With HISS, we obtain for Mg1 O2 (Pa-3) ((001) plane strained biaxially by -1.5%) a calculated lowest direct band-gap energy E_dir of 8.193 eV, a total energy per atom referenced to zero strain of 4.279 meV per atom and a mean in-plane stress (negative in compression) of -5.060 GPa. In the lab, Mg1 O2 (Pa-3) shows an optical gap of 4.41 eV (nanostructure, UV-Vis absorption). Calculations on F3 O4 P1 Sn3 (R3) with HSE yield a calculated lowest direct band-gap energy E_dir of 4.920 eV. In the lab, it shows an optical gap of 4.31 eV (at room temperature, by diffuse reflectance, on a powder). Calculations on Co1 I1 O6 Sr1 (P312) (keeping the SrRhO6I lattice) with DD-RSH-CAM yield a calculated lowest direct band-gap energy E_dir of 6.549 eV. Calculations on Al1 Na1 S2 (P-3m1) with RS-DDH yield a calculated lowest direct band-gap energy E_dir of 4.586 eV. With GGA-PBEsol, we obtain for MgCd2Zn2S5 (Imm2) (+0.5% biaxial strain in the (001) plane) a calculated lowest direct band-gap energy E_dir of 1.625 eV. Calculations on Au1 K1 S2 (P4/mbm) with M08-SO yield a calculated lowest direct band-gap energy E_dir of 4.784 eV. Calculations on CuAuCdSiTe4 (I-4) with HSE yield a calculated lowest direct band-gap energy E_dir of 0.894 eV. With HSE, we obtain for Mg1 O4 S1 (Pmn21) a calculated lowest direct band-gap energy E_dir of 8.124 eV. Calculations on F3 Ge1 Li1 (R3m) with MS2 yield a calculated lowest direct band-gap energy E_dir of 5.108 eV. Calculations on Br1 Cu2 I1 (P42cm) with B1WC yield a calculated lowest direct band-gap energy E_dir of 3.165 eV. With TPSSh, we obtain for Al2 As5 Ga1 In2 (I-4m2) (keeping the In2GaAl2P5 lattice) a calculated lowest direct band-gap energy E_dir of 1.745 eV. Calculations on BSiPN4 (R3) (+4.5% biaxial strain in the (10-10) plane, other dimensions held) with r²SCAN yield a calculated lowest direct band-gap energy E_dir of 4.805 eV. Calculations on Cs2 F6 Na1 Rh1 (Fm-3m) ((001) plane strained biaxially by +1.5%) with HSE yield a calculated lowest direct band-gap energy E_dir of 4.377 eV. Calculations on C1 Cu1 N1 Se1 (P63mc) with r²SCAN yield a calculated lowest direct band-gap energy E_dir of 2.174 eV. With LDA, we obtain for zinc-blende CdS (F-43m) (-2% uniaxial strain along [110]) a calculated lowest direct band-gap energy E_dir of 0.750 eV. When unstrained CdS (F-43m) is measured, the band gap is 2.5 eV. Calculations on Ba4 Br1 F1 N2 (R-3m) with r²SCAN-L yield a calculated lowest direct band-gap energy E_dir of 1.102 eV.